Simulation summary

## CdO [I4/m]
PBEsol+D3 results
remark: without LO-TO splitting
highest zone-center phonon: 556 cm⁻¹
observed: CdO (rocksalt, Fm-3m): highest zone-centre phonon = 262 cm⁻¹ (infrared measurements)

## PbCa₃Se₄ [Pmmm]
DFT (PBEsol) results
calculated band gap: 1.74 eV

## Ni₃S [Cmcm]
MN12-SX results
calculated band gap: 0.00 eV

## B2 IrY [Pm3̄m]
DFT (PBEsol) results
volume: 19.4 Å³ per atom
observed: volume = 19.65 Å³/atom (diffraction)